rhombohedral PSe₂Sn₂ (No. 166) (+0.8% strain applied along the [112̄0] axis) was studied in MS0, where its density of states within about 0.2 eV of the Fermi level equals 0.221 states/eV per atom. Within PBEsol, Li8In (I4/mmm) (on the lattice of Li8Ag) (remark: doubtful: the k-mesh, or the interpolation on it, may be too coarse) is found to have a density of states within about 0.2 eV of the Fermi level of 0.394 states/eV per atom. hexagonal Mn₅Sc (No. 191) (constrained to the ScCo₅ lattice) was studied in vdW-DF-C09, where its density of states within about 0.2 eV of the Fermi level equals 1.645 states/eV per atom and its largest spin moment on one atom equals 0.001 μB. AlBiS (Cmc21) (-3% biaxial strain in the (001) plane) was studied in SCAN, where its density of states within about 0.2 eV of the Fermi level equals 0.126 states/eV per atom and its mean in-plane stress, positive in tension equals -3.083 GPa. rhombohedral Cu₂GaPdSc₄ (No. 166) was studied in PBEsol, where its density of states within about 0.2 eV of the Fermi level equals 0.745 states/eV per atom. tetragonal MnNd₂ReSn₂ (No. 115) was studied in BEEF-vdW, where its density of states within about 0.2 eV of the Fermi level equals 1.540 states/eV per atom, its spin polarisation near the Fermi level equals 49.98 % and its largest spin moment on one atom equals 3.165 μB. AgZn5 (Cmmm) (+2.4% biaxial strain in the (001) plane, other dimensions held) was studied in vdW-DF-cx, where its density of states within about 0.2 eV of the Fermi level equals 0.292 states/eV per atom. Within SCAN, tetragonal CCa₂IrZn (No. 123) (external pressure of 10 GPa) is found to have a density of states within about 0.2 eV of the Fermi level of 0.423 states/eV per atom. Within r²SCAN, orthorhombic Mg₃Te₄Y (No. 65) is found to have a density of states within about 0.2 eV of the Fermi level of 0.364 states/eV per atom. Sr2N (R-3m) was studied in r2SCAN+rVV10, where its density of states within about 0.2 eV of the Fermi level equals 0.300 states/eV per atom and its mean Fermi velocity equals 4.974 10⁵ m/s. C15 ZrFe2 (Fd-3m) was studied in r2SCAN+SOC, where its density of states within about 0.2 eV of the Fermi level equals 0.588 states/eV per atom, its largest spin moment on one atom equals 2.445 μB and its largest orbital moment on one atom, in size equals 0.039 μB. Experimentally, it has an ordered moment of 2.11 μB (single crystal, for Fe, 4.2 K, polarized and unpolarized neutron diffraction). HfPd2Cu (I4/mmm) was studied in r²SCAN, where its density of states within about 0.2 eV of the Fermi level equals 0.364 states/eV per atom and its mean Fermi velocity equals 5.590 10⁵ m/s. hexagonal Mo₂NTi (No. 194) was studied in r²SCAN, where its density of states within about 0.2 eV of the Fermi level equals 0.634 states/eV per atom. Ru (applied [11̄00]–[0001] shear of +1.12%) was studied in LDA, where its density of states within about 0.2 eV of the Fermi level equals 0.777 states/eV per atom, its mean Fermi velocity equals 6.707 10⁵ m/s, its energy relative to the unstrained cell equals 1.115 meV/atom and its shear stress equals 2.428 GPa. Within LDA, Cr2Mn (C2/m) is found to have a density of states within about 0.2 eV of the Fermi level of 1.283 states/eV per atom. Within r2SCAN+rVV10, monoclinic ClI (No. 14) is found to have a density of states within about 0.2 eV of the Fermi level of 0.513 states/eV per atom.